Calculated properties

Measurements on MnSe (P63mc) find a volume of 24.70 Å³/atom (diffraction). Calculations on hexagonal manganese selenide in P6$_{3}$/mmc with r²SCAN (remark: not the ground state; doubtful: it relaxed to a cell whose proportions differ from the given one's by over 8%) yield a V/N of 20.7 A^3/atom.

Experiment gives unstrained LiMnAs (tetragonal, antiferromagnetic, P4/nmm) an ordered moment of 3.72 μB (for Mn, 1.6 K, neutron powder diffraction). With rSCAN, we obtain for LiMnAs in P4/nmm (+1% biaxial strain in the (100) plane) a largest local spin magnetic moment μ$_{spin}$ of 3.911 Bohr magnetons.